{"formula": "orthorhombic Bi2SiO5", "sg": "Cmc2_1", "xc": "DD-RSH-CAM with spin-orbit coupling", "calculated Eg^dir − Eg (DD-RSH-CAM) [eV]": 0.00}
{"formula": "Mg2GeSiN4", "sg": "Pmn21", "xc": "DFT-r2SCAN", "magnetic moment [μB/atom]": 0.00}
{"formula": "Ti9O2N4", "sg": "P-3c1", "xc": "DFT-r2SCAN", "shear modulus μ [GPa]": 138, "elastic modulus (E) [GPa]": 345}
{"formula": "BaCd2O3", "sg": "Pmmn", "xc": "r2SCAN+rVV10", "B0 [GPa]": 106}
{"formula": "HfSi2O6", "sg": "C2/c", "xc": "DFT-r2SCAN", "mean atomic volume [Å^3/atom]": 12.7}
{"formula": "Ba3MoO6", "sg": "P2_1/c", "case": "(11-1) surface", "xc": "DFT-r2SCAN", "γ_surf [J/m^2]": 0.62}
{"formula": "RbBiS2", "sg": "R-3m", "xc": "r2SCAN+rVV10", "B0 [GPa]": 44}
{"formula": "KV4O8", "sg": "I4/m", "case": "(100) surface", "xc": "DFT-r2SCAN", "electron work function [eV]": 3.74}
{"formula": "Bi3Ru3O11", "sg": "Pn-3", "xc": "DFT-r2SCAN", "mean atomic volume [Å^3/atom]": 11.9, "lab value": "volume = 11.84 Å³/atom (diffraction)"}
{"formula": "Pd5HgSe", "sg": "P4/mmm", "xc": "derived from ABINIT (r2SCAN) and from the RPA on formation and cohesion (on r2SCAN's orbitals)", "formation energy difference (RPA − DFT) [eV/atom]": -0.019}
{"formula": "BaHo2Te4", "sg": "Pnma", "xc": "DFT-HSE06", "remark": "4f levels left out", "calculated smallest direct gap [eV]": 1.34, "bandgap calculated with spin–orbit coupling (SOC) [eV]": 1.11}
{"formula": "TiW", "sg": "Cmmm", "xc": "r2SCAN+DMFT at 600 K with a fixed double counting", "magnetic-ion character at the poorer band edge in DMFT, set to 0 if gapless or if a wide band determines the gap [%]": 0.00}